{"compound": "Rb2LiCoCl6", "space_group": "P-3m1, #164", "system": "neutral H interstitial (H_i), 30-atom host supercell", "method": "DFT (PBEsol)", "remark": "doubtful", "calculated largest energy gap near the Fermi level [eV]": 0.277}
{"compound": "YSc3Al4N8", "space_group": "Cm, #8", "system": "neutral Al vacancy defect (v_Al) (site 4 of 4), 48-atom host supercell", "method": "HSE06 hybrid DFT", "calculated largest energy gap near the Fermi level [eV]": 1.603, "calculated energy gap between occupied and unoccupied states [eV]": 0.000}
{"compound": "GaNbO4", "space_group": "I-4, #82", "system": "Zn-for-Ga substitution (Zn_Ga), 1 in every 4 substituted", "method": "HSE06 hybrid DFT", "calculated largest energy gap near the Fermi level [eV]": 5.929, "calculated energy gap between occupied and unoccupied states [eV]": 0.334, "total spin moment per cell [Bohr magnetons]": 1, "max. atomic spin moment ms [Bohr magnetons]": 0.154}
{"compound": "FrSnBr3", "space_group": "Pm-3m", "system": "Al substituting for Sn, 25% Al", "method": "r2SCAN meta-GGA", "remark": "doubtful", "calculated largest energy gap near the Fermi level [eV]": 0.510}
{"compound": "Ga3TeSeS", "system": "Al substituting for Ga (next to 1 Ga, 1 S and 2 Te) in a sheet, 8.33% Al", "method": "GLLB-SC", "calculated largest energy gap near the Fermi level [eV]": 2.412, "calculated energy gap between occupied and unoccupied states [eV]": 2.412}
{"compound": "ordered MgSe0.25Te0.75", "space_group": "R3m, #160", "system": "Br-for-Se substitution (Br_Se), 1 in every 4 substituted", "method": "HSE06 hybrid DFT", "remark": "doubtful", "calculated largest energy gap near the Fermi level [eV]": 2.485, "total spin moment per cell [Bohr magnetons]": 0.000, "max. atomic spin moment ms [Bohr magnetons]": 0.000}
{"compound": "CaGa2As2O7", "space_group": "R32, #155", "system": "neutral O vacancy defect (v_O) (2-fold site), 36-atom host supercell", "method": "HSE06 hybrid DFT", "calculated largest energy gap near the Fermi level [eV]": 5.092, "calculated energy gap between occupied and unoccupied states [eV]": 5.092}
{"compound": "Ag3AsS4", "space_group": "Pmn21", "system": "Cr substituting for Ag (site 2 of 2), 1 in 12", "method": "HSE06 hybrid DFT", "remark": "doubtful", "calculated largest energy gap near the Fermi level [eV]": 0.371}
{"compound": "rock-salt SnTe", "system": "Fe-for-Sn substitution (Fe_Sn), 1 in every 16 substituted", "method": "HISS", "remark": "doubtful", "calculated largest energy gap near the Fermi level [eV]": 1.252, "calculated energy gap between occupied and unoccupied states [eV]": 1.252, "measured": "undoped SnTe (NaCl type, Fm-3m): band gap = 0.18 eV (300 K)"}
{"compound": "K5AuBi2", "space_group": "R-3m, #166", "system": "Na-for-K substitution (Na_K) (next to 6 Bi and 8 K), 1 in every 20 substituted", "method": "r2SCAN meta-GGA", "calculated largest energy gap near the Fermi level [eV]": 0.633, "calculated energy gap between occupied and unoccupied states [eV]": 0.633}
{"compound": "BaLaNO", "space_group": "Pmc21, #26", "system": "neutral N interstitial (N_i), 32-atom host supercell", "method": "r2SCAN+D3(BJ)-ATM", "remark": "doubtful: it relaxed to a cell whose proportions differ from the given one's by over 8%", "calculated largest energy gap near the Fermi level [eV]": 0.581, "calculated energy gap between occupied and unoccupied states [eV]": 0.462}
{"compound": "ordered Mg0.25Cd0.625Hg0.125Te", "space_group": "Cm, #8", "method": "HSE06 hybrid DFT", "calculated largest energy gap near the Fermi level [eV]": 1.670, "calculated energy gap between occupied and unoccupied states [eV]": 1.670}
{"compound": "Pb6S2SeTe3", "space_group": "C2, #5", "method": "vdW-DF2", "calculated largest energy gap near the Fermi level [eV]": 0.552, "calculated energy gap between occupied and unoccupied states [eV]": 0.552}
{"compound": "Mg3V2O8", "space_group": "Cmce, #64", "method": "SCAN0", "calculated largest energy gap near the Fermi level [eV]": 6.145, "calculated energy gap between occupied and unoccupied states [eV]": 6.145, "measured": "optical gap = 3.85 eV (fundamental absorption boundary, optical absorption)"}
{"compound": "Cu2ZnI4", "space_group": "P-42m, #111", "system": "Cd-for-Zn substitution (Cd_Zn), 1 in every 4 substituted", "method": "HSE06 hybrid DFT", "calculated largest energy gap near the Fermi level [eV]": 2.668, "calculated energy gap between occupied and unoccupied states [eV]": 2.668, "measured": "Cu2ZnI4 (I-42m): band gap = 3.1 eV (film, optical absorption)"}
{"compound": "Ga2B4As3Sb3", "space_group": "P3m1, #156", "system": "Si-for-B substitution (Si_B) (site 3 of 4), 1 in every 12 substituted", "method": "r2SCAN meta-GGA", "calculated largest energy gap near the Fermi level [eV]": 0.300, "calculated energy gap between occupied and unoccupied states [eV]": 0.000}